We ran GGA-PBEsol on CaMgCu2As2 in P-3m1 and found that its spectral reflectance at 589 nm is 50.74 %, its refractive index at 589 nm is 4.585, its extinction coefficient at 589 nm is 2.458, its refractive index at 193 nm is 1.455 and its extinction coefficient at 193 nm is 2.194. When Pb3SnTe4 in C2/m (biaxially strained by +1% in the (001) plane, cell otherwise fixed) is calculated with GFN1-xTB (tight binding), the ΔE vs. the undeformed cell is 4.680 meV/atom and the avg. in-plane stress (+ = tension) is 2.544 GPa. We ran GGA-PBEsol on Fe10Ga5Sn in Immm and found that its atomic volume is 12.5 Å³ per atom. We ran LDA+U on Na2PtO3 in C2/m and found that its atomic volume is 10.8 Å³ per atom. In experiments on Na2PtO3 (C2/c), the volume is 11.23 Å³/atom (diffraction). When GeH2I2 in C2/m is calculated with HSE06+BSE, the EB of the lowest-lying direct exciton is 0.446 eV, the excitation energy of the lowest-lying bright excitonic state is 2.684 eV and the BSE refractive index at 589 nm is 3.112. We ran GGA-PBEsol on monoclinic Cu2SiS3 in Cc (biaxially strained by +1.5% in the (001) plane) and found that its electron band mass is 0.20 mₑ. We ran GGA-PBEsol on ScMnNS in P4/mmm and found that its longitudinal sound speed in the polycrystalline material is 7.160 km s⁻¹, its transverse elastic wave velocity in the polycrystal is 4.304 km s⁻¹ and its ΘD (elastic) is 602.2 K. When NiPt2Cu3 in Pmmm is calculated with GGA-PBEsol, the heat of formation is -0.08 eV per atom. We ran MACE-MPA-0+D3(BJ) (machine-learned potential) on RbAlAsH in P6_3mc and found that its atomic volume is 22.6 Å³ per atom. When Sn4SSeTe2 in Cmmm is calculated with r2SCAN-L (remark: doubtful: it includes the strain energy of another functional's geometry), the heat of formation is -0.28 eV per atom. When C2H12F6N6Ti in C2/m (biaxially strained by +2.4% in the (001) plane) is calculated with rVV10 (remark: doubtful), the orientationally averaged effective hole mass (harmonic average) is 2.311 mₑ. We ran r2SCAN+rVV10 on Si2H2Cl4 in P21/c (at 2 GPa) and found that its largest Cl–ligand distance in the first coordination shell is 2.046 Å and its dilatation ΔV/V is -13.56 %. We ran GFN1-xTB (tight binding) on Nb5Se4 in I4/m (under uniaxial strain of +1.5% in the [100] direction, other dimensions fixed) and found that its mean density of states in a window of roughly ±0.2 eV centred on EF is 1.549 states/eV per atom. When TiIr7 in Fm-3m is calculated with GFN1-xTB (tight binding), the atomic volume is 15.0 Å³ per atom. We ran DFT-LDA on Mn2GeBr6 in P-31m (ordered P-31m structure with 67% unlike-atom pairs) and found that its largest on-site spin moment is 4.259 Bohr magnetons. We ran r2SCAN+D3(BJ) on Hf3Te2 in I4/mmm (uniaxial strain ∥ [100]: +1.5%) and found that its c is 18.15 Å, its density is 10.61 g/cm3, its ⟨dNN⟩ is 2.937 Å, its shortest bond length from Te to its first coordination sphere is 2.918 Å, its largest Te–ligand distance in the first coordination shell is 3.015 Å and its mean transverse normal strain is -0.494 %. In the lab, unstrained Hf3Te2 (I4/mmm) shows a = 3.684, c = 17.901 Å (cell quoted from ICSD entry 75936). When Ag4Cd5Al in P4/mmm is calculated with r²SCAN, the atomic volume is 18.9 Å³ per atom. When CH6BF4N3 in R3m (at 4 GPa) is calculated with GLLB-SC, the electron band mass is 2.74 mₑ. When Sc3Ti5N8 in R-3m is calculated with GGA-PBEsol, the heat of formation is -2.01 eV per atom. When Ti3MoCu2 in P-3m1 (same cell size and shape as Ti3MoAl2) is calculated with r²SCAN, the computed electronic band gap is 0.00 eV. We ran r²SCAN on PtNi2CuRu4 in P4mm and found that its atomic volume is 12.8 Å³ per atom. We ran SevenNet-l3i5 (machine-learned potential) on Ru4NiRh3Co6 in Pm and found that its heat of formation is 0.12 eV per atom. When Li3CeSb2 in P-3m1 (+1.2% shear strain between [11-20] and [1-100]) is calculated with GGA-PBEsol, the ⟨dNN⟩ is 2.805 Å, the shortest bond length from Li to its first coordination sphere is 2.706 Å and the largest Li–ligand distance in the first coordination shell is 3.184 Å. When C10H8As3O6V in C2 is calculated with HSE12, the computed electronic band gap is 2.79 eV.